DFT results

strontium manganese arsenide SrMn$_{2}$As$_{2}$ [P$\bar{3}$m1] | SCAN | lattice constant a: 4.264 Å | lattice constant c: 7.225 Å; vs observed: a = 4.306, c = 7.315 Å (X-ray diffraction)
Fe7C3 [Pnma] | OFR2 | lattice constant a: 4.495 Å | lattice constant b: 6.803 Å | lattice constant c: 11.662 Å; vs observed: a = 4.537, b = 6.892, c = 11.913 Å (diffraction, on the paper's own axes)
iron aluminum silicide Fe$_{3}$Al$_{2}$Si$_{4}$ [Cmcm] | AM05 | lattice constant a: 3.624 Å | lattice constant b: 12.090 Å | lattice constant c: 9.955 Å; vs observed: a = 3.669, b = 12.385, c = 10.147 Å (293 K, diffraction, on the paper's own axes)
ordered chalcopyrite ZnSnP$_{2}$ | r2SCAN0 | lattice constant a: 5.639 Å | lattice constant c: 11.280 Å; vs observed: a = 5.651, c = 11.302 Å (chalcopyrite, ordered, X-ray diffraction)
ZnSb$_{2}$O$_{6}$ [P4$_{2}$/mnm] | DFT (r2SCAN) | lattice constant a: 4.688 Å | lattice constant c: 9.306 Å; vs observed: a = 4.66, c = 9.24 Å (tetragonal)
perite (PbBiO$_{2}$Cl) | DFT (PBE) | lattice constant a: 5.718 Å | lattice constant b: 12.726 Å | lattice constant c: 5.658 Å; vs observed: a = 5.627, b = 12.425, c = 5.575 Å (diffraction, on the paper's own axes)
calcium iodide CaI$_{2}$ [P$\bar{3}$m1] | OFR2 | lattice constant a: 4.437 Å | lattice constant c: 7.015 Å; vs observed: a = 4.48 Å (CdI2 type)
KSi$_{2}$P$_{3}$ [C2/c] | HSE06+D3 | lattice constant a: 10.020 Å | lattice constant b: 10.019 Å | lattice constant c: 20.697 Å | cell angle β: 96.94 degrees
Na$_{2}$MnGe$_{2}$Se$_{6}$ [I4/mcm] | rev-vdW-DF2 | lattice constant a: 7.766 Å | lattice constant c: 18.953 Å; vs observed: a = 7.772, c = 19.077 Å (153 K, diffraction)
AlB2-type TaB$_{2}$ | DFT (r2SCAN) | lattice constant a: 3.092 Å | lattice constant c: 3.308 Å; vs observed: a = 3.078, c = 3.265 Å (AlB2 type)
orthorhombic PbHfO$_{3}$ [Pbam] | r2SCAN0 | lattice constant a: 5.853 Å | lattice constant b: 11.697 Å | lattice constant c: 8.156 Å; vs observed: a = 5.84, b = 11.706, c = 8.175 Å (diffraction, on the paper's own axes)
Cs2SnP2Se6 [P21/c] | DFT (PBE) | lattice constant a: 10.474 Å | lattice constant b: 13.431 Å | lattice constant c: 11.315 Å | cell angle β: 94.68 degrees
honeycomb Li$_{2}$IrO$_{3}$ | DFT (PBE) | lattice constant a: 5.347 Å | lattice constant b: 8.495 Å | lattice constant c: 5.225 Å | cell angle β: 110.71 degrees; vs observed: a = 5.17, b = 8.937, c = 5.123 Å (powder XRD, on the paper's own axes)
monoclinic MoO$_{2}$ | BLYP | lattice constant a: 5.640 Å | lattice constant b: 4.935 Å | lattice constant c: 5.725 Å | cell angle β: 119.96 degrees; vs observed: a = 5.611, b = 4.856, c = 5.628 Å (monoclinic, on the paper's own axes)
europium cadmium phosphide EuCd$_{2}$P$_{2}$ [P$\bar{3}$m1] | BEEF-vdW | lattice constant a: 4.390 Å | lattice constant c: 7.188 Å; vs observed: a = 4.325, c = 7.177 Å (trigonal CaAl2Si2-type, 298 K, XRD)
Pd-Pb compound PdPb$_{2}$ [I4/mcm] | revPBE+D3 | lattice constant a: 6.881 Å | lattice constant c: 5.784 Å; vs observed: a = 6.863, c = 5.84 Å (powder XRD)
Sr(N$_{3}$)$_{2}$ [Fddd] | PBE+D3 | lattice constant a: 6.155 Å | lattice constant b: 11.578 Å | lattice constant c: 11.815 Å; vs observed: a = 6.12, b = 11.546, c = 11.826 Å (single crystal, single-crystal X-ray diffraction, on the paper's own axes)
cerium rhodium arsenide CeRhAs [Pnma] | DFT (r2SCAN) | lattice constant a: 7.688 Å | lattice constant b: 4.431 Å | lattice constant c: 7.137 Å; vs observed: a = 7.535, b = 4.308, c = 7.365 Å (diffraction, on the paper's own axes)
B1 RbF | B3LYP | lattice constant a: 5.736 Å; vs observed: a = 5.64 Å (298 K)
CsCl-type ErAu | vdW-DF2 | lattice constant a: 3.660 Å; vs observed: a = 3.527 Å (diffraction)
NaSmP2S6 [P21/c] | r2SCAN+D3 | lattice constant a: 11.512 Å | lattice constant b: 7.295 Å | lattice constant c: 11.025 Å | cell angle β: 111.44 degrees
mercury chloride HgCl$_{2}$ [Pnma] | revPBE+D3 | lattice constant a: 12.633 Å | lattice constant b: 6.019 Å | lattice constant c: 4.339 Å; vs observed: a = 12.735, b = 5.963, c = 4.325 Å (diffraction, on the paper's own axes)
PtCu3 [Pm-3m] | r2SCAN+rVV10 | lattice constant a: 3.669 Å; vs observed: a = 3.717 Å (cubic)
cubic CdSe [F$\bar{4}$3m] | DFT-LDA | lattice constant a: 6.007 Å; vs observed: a = 6.052 Å (zincblende, 300 K)
sodium aluminum fluoride Na$_{5}$Al$_{3}$F$_{14}$ [P4/mnc] | hybrid DFT (HSE06) | lattice constant a: 7.046 Å | lattice constant c: 10.459 Å; vs observed: a = 7.014, c = 10.402 Å (chiolite, single crystal, 298 K, X-ray diffraction)
chromium gallium carbide Cr$_{2}$GaC [P6$_{3}$/mmc] | vdW-DF3-opt2 | lattice constant a: 2.860 Å | lattice constant c: 12.410 Å; vs observed: a = 2.88, c = 12.61 Å
cubic RbBH$_{4}$ [F$\bar{4}$3m] | BLYP | lattice constant a: 7.166 Å
calcium zinc nitride CaZn$_{2}$N$_{2}$ [P$\bar{3}$m1] | PBE+D3 | lattice constant a: 3.435 Å | lattice constant c: 5.961 Å; vs observed: a = 3.464, c = 6.01 Å (powder X-ray diffraction)
α-Bi$_{2}$O$_{3}$ | vdW-DF2 | lattice constant a: 6.096 Å | lattice constant b: 8.464 Å | lattice constant c: 7.702 Å | cell angle β: 112.76 degrees; vs observed: a = 5.849, b = 8.166, c = 7.51 Å (monoclinic alpha, P21/c setting, on the paper's own axes)
Co3S4 [Fd-3m] | DFT (r2SCAN) | lattice constant a: 9.446 Å; vs observed: a = 9.36 Å (spinel)
vulcanite CuTe | PBE0 | lattice constant a: 3.121 Å | lattice constant b: 4.096 Å | lattice constant c: 7.606 Å; vs observed: a = 3.149, b = 4.086, c = 6.946 Å (on the paper's own axes)
gadolinium boride GdB$_{6}$ [Pm$\bar{3}$m] | DFT-LDA | lattice constant a: 4.052 Å; vs observed: a = 4.107 Å